Simulation summary

We ran r²SCAN on Ca<sub>6</sub>PbO<sub>8</sub> [Fm-3m] and found that its bulk elastic modulus is 102 GPa.
We ran r2SCAN+rVV10 on InGa<sub>3</sub>N<sub>4</sub> [Pmn2<sub>1</sub>] and found that its bulk elastic modulus is 184 GPa.
When YTi<sub>7</sub>Nb<sub>8</sub>C<sub>16</sub> [P-1] is calculated with PBEsol, the bulk elastic modulus is 280 GPa.
When Mg<sub>8</sub>CdIr<sub>7</sub>F<sub>48</sub> [R-3] is calculated with r²SCAN, the bulk elastic modulus is 30 GPa.
When CuPtS<sub>2</sub> [Pmna] is calculated with r²SCAN, the bulk elastic modulus is 106 GPa.
When Al8C3N4 [R-3m] is calculated with r²SCAN, the bulk elastic modulus is 184 GPa.
When Li2MgHg [F-43m] is calculated with r²SCAN, the bulk elastic modulus is 37 GPa.
We ran r²SCAN on TmTaO<sub>4</sub> [P2/c] and found that its bulk elastic modulus is 158 GPa.
When K2NiF4-type La<sub>2</sub>NiO<sub>4</sub> is calculated with r²SCAN, the bulk elastic modulus is 162 GPa.
When Mg<sub>3</sub>CdSe<sub>4</sub> [Pm-3m] is calculated with r2SCAN+rVV10, the bulk elastic modulus is 70 GPa.
When AuRuTe<sub>4</sub> [P2/m] is calculated with r²SCAN, the bulk elastic modulus is 38 GPa.
When AgPbCuHgTe<sub>4</sub> [I-4] is calculated with r2SCAN+rVV10, the bulk elastic modulus is 46 GPa.
We ran r²SCAN on Hf<sub>3</sub>Te<sub>4</sub> [P6<sub>3</sub>/m] and found that its bulk elastic modulus is 53 GPa.
When beta-PbO [Pbcm] is calculated with r2SCAN+rVV10, the bulk elastic modulus is 29 GPa. Experiment gives it a bulk modulus of 23 GPa (massicot (β-PbO), 298 K, isothermal).
We ran r²SCAN on Nb<sub>3</sub>Mo [Fm-3m] and found that its bulk elastic modulus is 198 GPa. As measured, Nb0.75Mo0.25 (alloy, Im-3m) has a bulk modulus of 188.8 GPa (298 K, ultrasonic pulse superposition).
We ran r²SCAN on Ga<sub>2</sub>BiP [I-42d] and found that its bulk elastic modulus is 61 GPa.
When FeTh<sub>5</sub>Se<sub>4</sub> [C2/m] is calculated with r²SCAN, the bulk elastic modulus is 85 GPa.
When CaLaAlO4 [I4mm] is calculated with LDA, the bulk elastic modulus is 180 GPa.
We ran r²SCAN on Mg<sub>2</sub>ZrO<sub>4</sub> [Imma] and found that its bulk elastic modulus is 145 GPa.
When double perovskite Ca<sub>2</sub>ZnWO<sub>6</sub> is calculated with r2SCAN+U, the bulk elastic modulus is 156 GPa.
We ran r²SCAN on Ba<sub>3</sub>IrN<sub>3</sub> [P6<sub>3</sub>/m] and found that its bulk elastic modulus is 57 GPa.
We ran r²SCAN on Sc<sub>4</sub>SnO [C2/c] and found that its bulk elastic modulus is 81 GPa.
We ran r²SCAN on LiTl<sub>2</sub>As [R3m] and found that its bulk elastic modulus is 21 GPa.
We ran r²SCAN on CuGaTeSe [Cc] and found that its bulk elastic modulus is 61 GPa.
We ran r²SCAN on La<sub>4</sub>Rh<sub>3</sub> [I-43d] and found that its bulk elastic modulus is 61 GPa.
We ran r²SCAN on SrMg<sub>2</sub>Au<sub>4</sub> [I4/mmm] and found that its bulk elastic modulus is 79 GPa.
We ran r²SCAN on Sc<sub>2</sub>TeO<sub>6</sub> [P4<sub>2</sub>/mnm] and found that its bulk elastic modulus is 189 GPa.
We ran r²SCAN on W<sub>6</sub>Mo [R-3] and found that its bulk elastic modulus is 313 GPa.
When NiGe(BO3)2 [R-3] is calculated with r2SCAN+U, the bulk elastic modulus is 193 GPa.
We ran r²SCAN on Hf<sub>7</sub>TiO<sub>16</sub> [P1] and found that its bulk elastic modulus is 159 GPa.
We ran r²SCAN on Ni<sub>7</sub>MnS<sub>16</sub> [R-3] and found that its bulk elastic modulus is 88 GPa.
We ran r2SCAN+rVV10 on LuB<sub>4</sub> [P4/mbm] and found that its bulk elastic modulus is 189 GPa.